{"formula": "YAl2GaN4", "sg": "Cmmm", "case": "on the lattice of ScAl2GaN4", "xc": "revTPSS", "theoretical minimum vertical band gap [eV]": 2.220}
{"formula": "Zn4Si3GeO12", "sg": "P-1", "case": "at 2.5 GPa", "xc": "HSE06", "theoretical minimum vertical band gap [eV]": 5.418}
{"formula": "Pb4AtI7", "sg": "Cm", "xc": "LDA", "theoretical minimum vertical band gap [eV]": 1.866}
{"formula": "tetradymite-type Bi2Te2Se", "case": "uniaxial [1-100] strain of +0.75%", "xc": "HSE06+D3", "theoretical minimum vertical band gap [eV]": 0.608, "elastic strain energy [meV atom⁻¹]": 0.363, "uniaxial stress (+ tensile, − compressive) [GPa]": 0.466, "experimental value": "unstrained Bi2Te2Se (R-3m): band gap = 0.3 eV"}
{"formula": "orthoenstatite-type MgGeO3", "xc": "HSE06", "theoretical minimum vertical band gap [eV]": 5.030, "mh* (harmonic average over directions) [m0]": 6.300, "experimental value": "optical gap = 5.68 eV (polycrystal, 295 K, diffuse reflectance)"}
{"formula": "Mg4HgPbSe4Te2", "sg": "Cm", "case": "-1.5% biaxial strain in the (010) plane", "xc": "r²SCAN", "theoretical minimum vertical band gap [eV]": 1.732}
{"formula": "Cu2N2C2SO", "sg": "Pm", "xc": "HSE06+D3(BJ)", "theoretical minimum vertical band gap [eV]": 3.478, "mh* (harmonic average over directions) [m0]": 0.975}
{"formula": "anatase TiO2", "case": "shear strain of +2.25% between the [001] and [110] directions", "xc": "TASK", "theoretical minimum vertical band gap [eV]": 3.333, "experimental value": "unstrained TiO2 (anatase, I41/amd): smallest direct gap = 3.5 eV"}
{"formula": "PdSeBr", "sg": "C2/m", "xc": "GW (G0W0 from HSE06)", "theoretical minimum vertical band gap [eV]": 2.574}
{"formula": "C28H20N2O2S2", "sg": "P2_1/c", "case": "pressure: 0.5 GPa", "xc": "HSE06+D3(BJ)", "theoretical minimum vertical band gap [eV]": 1.932}
{"formula": "CO2", "sg": "Pa-3", "case": "pressure: 4 GPa", "xc": "LDA", "remark": "doubtful: the pseudopotential, basis or grid may have caused an error", "theoretical minimum vertical band gap [eV]": 7.466}
{"formula": "Ta2WO8", "sg": "P1", "case": "on the lattice of V2WO8", "xc": "PBEsol", "theoretical minimum vertical band gap [eV]": 1.328}
{"formula": "hcp Ar", "case": "pressure: 1 GPa", "xc": "HSE06+D3", "theoretical minimum vertical band gap [eV]": 10.43, "experimental value": "Ar (Fm-3m) at ambient pressure: band gap = 14.2 eV (exciton series limit in absorption and reflection)"}
{"formula": "SnGeBi4Te8", "sg": "Cm", "case": "uniaxial [010] strain of -1.5%", "xc": "r2SCAN+D3(BJ)", "theoretical minimum vertical band gap [eV]": 0.247}
{"formula": "Cs2PtF6", "sg": "Fm-3m", "case": "constrained to the Cs2NiF6 lattice", "xc": "r²SCAN", "theoretical minimum vertical band gap [eV]": 3.324}
{"formula": "ZrPt2SSe5", "sg": "Cm", "xc": "r2SCAN+rVV10", "theoretical minimum vertical band gap [eV]": 1.014}
{"formula": "CaAu2SiSe4", "sg": "I222", "xc": "HSE06", "theoretical minimum vertical band gap [eV]": 2.882, "mh* (harmonic average over directions) [m0]": 0.623}
{"formula": "CdH12TeO9", "sg": "R3", "case": "pressure: 1.5 GPa", "xc": "DSH", "theoretical minimum vertical band gap [eV]": 7.916}
{"formula": "Sr2OTe", "sg": "P4/nmm", "case": "pressure: 8 GPa", "xc": "PBEsol+D3", "theoretical minimum vertical band gap [eV]": 1.596}
{"formula": "GeSe2", "sg": "I-42d", "case": "constrained to the GeS2 lattice", "xc": "B3PW91", "theoretical minimum vertical band gap [eV]": 2.975, "experimental value": "unstrained GeSe2 (P21/c): band gap = 2.5 eV (crystalline)"}
{"formula": "C28H20N2O4", "sg": "C2/c", "xc": "DD-r2SCANH", "theoretical minimum vertical band gap [eV]": 2.762}
{"formula": "La4PtO8", "sg": "Cmmm", "case": "at 1.5 GPa", "xc": "M06-HF", "theoretical minimum vertical band gap [eV]": 10.18}
{"formula": "C2ClNO", "sg": "P-1", "case": "pressure: 1 GPa", "xc": "N12-SX", "theoretical minimum vertical band gap [eV]": 4.955}
{"formula": "Ca4N2HCl", "sg": "R-3m", "xc": "PBEsol", "theoretical minimum vertical band gap [eV]": 2.159}